r²SCAN predicts that LaAuAg [I4mm] has an enthalpy of formation of -0.6 eV per atom.

GGA-PBEsol gives SnSi3O8 [C2] (biaxial ε_∥ = +4.5%, (001) plane) an a of 7.544 Å, a ρ_calc of 2.695 g/cm3, a mean nearest-neighbour distance of 1.652 Å, a minimum distance from O to its nearest neighbors of 1.620 Å and a maximum first-shell bond length around oxygen of 1.636 Å.

HSE06+BSE gives Na2LiSbSe4 [I-4] a median energy of optical transitions of 5.273 eV.

TM predicts that Pt5Zn3 [Cmmm] (+1% axial strain in the [001] direction) has an electronic density of states near the Fermi level (within about 0.2 eV) of 0.530 states/eV per atom.

PET-MAD-S 1.6 (machine-learned potential) predicts that YScTi4Co2 [Pm] (P = 2.5 GPa) has an atomic volume of 17 Å3/atom.

GGA-PBEsol gives TiPd2 [I4/mmm] (+1.5% axial strain in the [100] direction) an electronic density of states near the Fermi level (within about 0.2 eV) of 0.644 states/eV per atom, an average v_F of 3.444 10⁵ m/s, an E(ε) − E(0) of -2.291 meV atom⁻¹ and a stress along the uniaxial loading direction (positive for tension) of -2.209 GPa.

HSE gives Ru4NiAl5 [C2/m] an electronic density of states near the Fermi level (within about 0.2 eV) of 0.237 states/eV per atom.

GGA-PBEsol gives WCo4Al5 [P4/mmm] a bulk elastic modulus of 192 GPa.

GGA-PBEsol predicts that Ag2Se3 [Immm] has an atomic volume of 22 Å3/atom.

GGA-PBEsol gives americium oxychloride (AmOCl) [P4/nmm] (remark: doubtful) an electronic density of states near the Fermi level (within about 0.2 eV) of 1.594 states/eV per atom and a spin polarization around the Fermi energy of 100 %.

HSE predicts that Cu6Ga [R-3m] (remark: doubtful: it includes the strain energy of another functional's geometry) has an enthalpy of formation of 0.0 eV per atom.

HSE gives RbLiGeF6 [P312] (biaxial ε_∥ = +3%, (11-20) plane) a calculated lowest direct band-gap energy E_dir of 8.539 eV, a median energy of optical transitions of 18.39 eV, an E(ε) − E(0) of 3.160 meV atom⁻¹ and an average of the two in-plane principal stresses (tension taken as positive) of 1.364 GPa.

DFT-LDA predicts that Ni3P [I-4] (-2.4% uniaxial strain along [001]) has an electronic density of states near the Fermi level (within about 0.4 eV) of 0.662 states/eV per atom.

optB88-vdW gives hcp cadmium (P = 4.5 GPa) (remark: doubtful: the k-mesh, or the interpolation on it, may be too coarse) an atomic volume of 21 Å3/atom. When Cd (P63/mmc) at ambient pressure is measured, the volume is 21.59 Å³/atom (diffraction).

r²SCAN predicts that yttrium chromite (YCrO3) [Pnma] (+0.8% axial strain in the [100] direction) (remark: not the ground state) has a directionally averaged hole effective mass (harmonic mean) of 2.664 m₀, a maximum spin magnetic moment on a single atom of 2.826 Bohr magnetons, an E(ε) − E(0) of 0.489 meV atom⁻¹ and a stress along the uniaxial loading direction (positive for tension) of 1.962 GPa. In the lab, unstrained YCrO3 (orthorhombic perovskite, Pnma) shows an ordered moment of 3 μB (for Cr, neutron diffraction).

GGA-PBEsol gives Si3Mo2C2N3 [R3m] (P = 16 GPa) an atomic volume of 8 Å3/atom.